Simulation summary

r2SCAN+SOC gives AgCu2SbTe4 (I-42m) a cell volume per atom of 29.6 Å³ per atom.

PBEsol gives RuRh2 (I4/mmm) an intrinsic resistivity at 300 K of 6.7 μΩ·cm.

HISS gives magnesium peroxide (Pa-3) (remark: without LO-TO splitting) a highest optical phonon frequency at Γ of 1050 1/cm.

r2SCAN gives ordered RbCl0.25Br0.75 (Pm-3m) (+2.4% uniaxial strain along [110], other dimensions held) (remark: without LO-TO splitting) a highest optical phonon frequency at Γ of 99 1/cm.

PBEsol predicts that Zn6S3Se2Te (P3m1) (+0.75% biaxial strain in the (0001) plane) (remark: without LO-TO splitting) has a highest optical phonon frequency at Γ of 325 1/cm.

r2SCAN+D3(BJ) gives Cs2N3I (P4/mbm) a highest Γ-point phonon frequency of the simulation cell of 2111 1/cm.

PBEsol predicts that Li2InAlSe2S2 (C2) has a bulk modulus B0 of 40 GPa.

MACE-MPA-0 (machine-learned potential) predicts that the calcium gold nitride Ca2AuN (R-3m) has a cell volume per atom of 20.7 Å³ per atom. Measurements on Ca2AuN (Cmcm) find a volume of 19.89 Å³/atom (diffraction).